Within DFT (PBEsol), ordered ZrAgAl₀.₅Ga₀.₅ (P6̄m2) (remark: doubtful: it relaxed to a cell whose proportions differ from the given one's by over 8%) is found to have a volume per atom of 17.9 Å³ per atom.
Within DFT (r2SCAN), Pb₂SnSeS₂ (C2/c) is found to have a volume per atom of 26.9 Å³ per atom.
Mn₂Al (I4/mcm) was studied in hybrid DFT (HSE06) (remark: not the ground state; doubtful), where its volume per atom equals 12.3 Å³ per atom.
Within DFT (PBEsol), KBeP (P63/mmc) is found to have a volume per atom of 20.4 Å³ per atom.
Within PET-MAD-S 1.6 (machine-learned potential), BaInAs (P3m1) is found to have a volume per atom of 32.7 Å³ per atom.
W₂TiCuAl₈ (P312) was studied in DFT (r2SCAN), where its volume per atom equals 15.0 Å³ per atom.
ordered In₀.₂Ga₀.₈P₀.₄As₀.₆ (R3m) (+2.4% isotropic strain within the (0001) plane) was studied in r2SCANh, where its volume per atom equals 23.5 Å³ per atom.
Within DFT-LDA, ordered Zn₀.₅Cd₀.₅SnP₁.₅Sb₀.₅ (P1) is found to have a volume per atom of 24.9 Å³ per atom.
Within SevenNet-0 (machine-learned potential), TaRhNi₄ (F4̄3m) (+0.75% isotropic strain within the (001) plane) is found to have a volume per atom of 12.3 Å³ per atom.
SnPb₃ (R3m) was studied in DFT (PBEsol), where its volume per atom equals 39.6 Å³ per atom.
Within PET-MAD-S 1.6 (machine-learned potential), Mg₃Pb₄S₇ (R3̄m) (ε_[0001] = +1.5%, uniaxial) is found to have a volume per atom of 22.8 Å³ per atom.
ZrPtGa (P63/mmc) (+0.75% uniaxial strain along [11-20]) was studied in PET-MAD-S 1.6 (machine-learned potential), where its volume per atom equals 17.2 Å³ per atom.
beta-TeO₃ (ε_[0001] = +2%, uniaxial) was studied in DFT (PBEsol), where its volume per atom equals 11.7 Å³ per atom. As measured, unstrained TeO3 (R-3c) has a volume of 11.35 Å³/atom (diffraction).
Within rigid-ion Morse (force field), CaZrO₃ (R3̄c) is found to have a volume per atom of 13.3 Å³ per atom. In experiments on CaZrO3 (Pm-3m), the volume is 12.99 Å³/atom (diffraction).
TlTeS (P1) (+1.5% isotropic strain within the (001) plane) was studied in hybrid DFT (HSE06), where its volume per atom equals 33.3 Å³ per atom.
Na₂TlPSe₄ (I4̄2m) was studied in AM05, where its volume per atom equals 28.7 Å³ per atom.